Simulation summary

In the lab, Mg0.25Zn0.75Te (alloy, F-43m) shows a band gap of 2.4 eV (UV-vis-NIR transmittance). According to HSE06@PBE, ordered Mg₀.₂₅Zn₀.₇₅Te (P6₃mc) has a calculated smallest direct gap of 2.305 eV.